1. Sc1 Se2 Tl1 (P-3m1, No. 164): r²SCAN+rVV10 density 6.51 g/cm3, E_coh per atom 4.42 eV/atom
2. Be4 S5 Zn1 (P21, No. 4): HSE ΔHf -1.13 eV/atom
3. O5 Rb4 W1 (Cm, No. 8): r²SCAN ΔHf -2.03 eV/atom
4. Ba1 Hg1 P1 Sb1 (P4/nmm, No. 129): r²SCAN+rVV10, for the best-conducting or the mean polarisation Epl of the lowest plasmon mode (best-conducting or average polarization) 12.12 eV
5. Al1 Cl6 Li1 Rb2 (Fm-3m, No. 225): r²SCAN+rVV10 ΔHf -2.15 eV/atom
6. B3 Pt4 Tc5 (P3m1, No. 156): r²SCAN net magnetization 0.00 μB per atom
7. MgPd6SnB (P4/nmm): a learned potential, quasi-harmonic to first order, on a structure that the potential relaxed and DFT didn't αc (300 K, MLIP) 11.0 ppm/°C
8. C15 HfZn2 (Fd-3m, No. 227): GGA-PBE site magnetic moment (max.) 0.43 Bohr magnetons, net magnetization 0.18 T, absolute value of the spin polarization at EF 38 %, FM stabilisation energy against the most favourable competing order 15 meV per magnetic atom
9. Be1 Cd1 O6 Si2 (C222, No. 21): r²SCAN ΔHf -2.62 eV/atom
10. Co2UO6 (P-31m): Slack's formula on r²SCAN's elastic constants κL (Slack, 300 K) 8.8 W/(m K)
11. F3 K1 Sn1 (P-1, No. 2): r²SCAN net magnetization 0.00 μB per atom
12. thiospinel CuTi2S4 (Fd-3m, No. 227): r²SCAN ΔHf -1.36 eV/atom
13. Pd2 Te2 Ti1 (I-42d, No. 122): HSE computed direct gap Eg^dir 0.91 eV
14. S1 Se1 Sn2 (P21/m, No. 11): r²SCAN, averaged at 300 K average hole effective mass 0.31 mₑ
15. F2 Mo1 O6 Zr2 (Cmm2, No. 35): r²SCAN+rVV10 (remark: without LO-TO splitting) highest optical phonon frequency at Γ 910 1/cm
16. Pd1 Si1 Sr1 (P213, No. 198): GGA-PBEsol phonon-limited resistivity along the most conductive direction at 300 K 31.39 μΩ cm, resistivity anisotropy ρ_max/ρ_min 1.00, electron-phonon resistivity at 77 K in the Ziman approximation 5.06 μΩ cm, temperature coefficient of the phonon-limited resistivity at 300 K 0.37 % per K, Drude relaxation time at 300 K 25.2 fs, plasma frequency (PBEsol) 2.49 eV
17. Mg1 Pt2 Sc1 (P4/mmm, No. 123): r²SCAN density 11.48 g/cm3, formation energy with respect to competing phases -17 meV atom⁻¹, E_coh per atom 5.41 eV/atom, density of states at the Fermi level 0.32 per eV per atom
18. Cu1 S2 (R-3m, No. 166): r²SCAN+rVV10 net magnetization 0.00 μB per atom
19. Ag1 In1 Te4 Zn2 (I-42m, No. 121): HSE computed band gap 1.53 eV
20. F2 O1 Te1 (P212121, No. 19): r²SCAN+rVV10 volume 14.6 Å³ per atom; vs measured: F2 O1 Te1 (P21): volume = 15.07 Å³/atom (diffraction)
21. Ru2 Si2 Y1 (I4/mmm, No. 139): r²SCAN width of the hyperbolic energy window 0.00 eV, CIELAB chroma 9, L* 74, red–green coordinate a* -3, b* 9, minimum plasma energy over polarizations 4.21 eV
22. B1 CsCl (100) surface: r²SCAN+rVV10 ionisation energy 6.08 eV; vs measured: CsCl (Pm-3m): ionisation energy = 7.71 eV (photoelectric threshold)
23. LaPtH3 (Cmcm): r²SCAN+rVV10 net magnetization 0.00 μB per atom
24. S1 Th2 Y1 (R3m, No. 160): PBEsol, quasi-harmonic to first order mean linear thermal expansivity at 300 K calculated with the PBEsol functional 10.3 ppm/°C, average linear thermal expansion coefficient from 300 to 1000 K calculated with PBEsol 11.2 ppm/°C, PBEsol Grüneisen parameter γ at 300 K 1.24
25. B1 CsF: DD-RSH-CAM with spin-orbit coupling computed band gap 10.76 eV; vs measured: band gap = 9.9 eV
26. O3 Po1 Ra1 (P21/c, No. 14): r²SCAN+rVV10 density 9.03 g/cm3, formation energy with respect to competing phases -57 meV atom⁻¹, E_coh per atom 4.53 eV/atom
27. La1 N3 Sr1 (P4/mmm, No. 123): r²SCAN site magnetic moment (max.) 0.26 Bohr magnetons, net magnetization 0.00 T, absolute value of the spin polarization at EF 0.0 %, FM stabilisation energy against the most favourable competing order -28.2 meV per magnetic atom
28. rock-salt CaO, temperature: 300, bands: hse06, carriers: holes, doping: 19: AMSET (r²SCAN's bands fitted to HSE06's, with spin-orbit coupling) Seebeck coefficient calculated with AMSET at 300 K and a hole concentration of 10¹⁹ cm⁻³ 377 μV/K
29. C4 O4 Sr1 (I4/mcm, No. 140): DD-r²SCANH with spin-orbit coupling computed band gap 5.46 eV
30. F4 Mg1 Na2 (Pbam, No. 55): r²SCAN net magnetization 0.00 μB per atom
31. chalcopyrite CuGaSe2 (I-42d, No. 122): HSE computed band gap 1.34 eV; vs measured: band gap = 1.7 eV (experimental value quoted from Samanta)
32. Cl6 La1 Pb1 Tl1 (Imm2, No. 44): r²SCAN+rVV10 ΔHf -1.99 eV/atom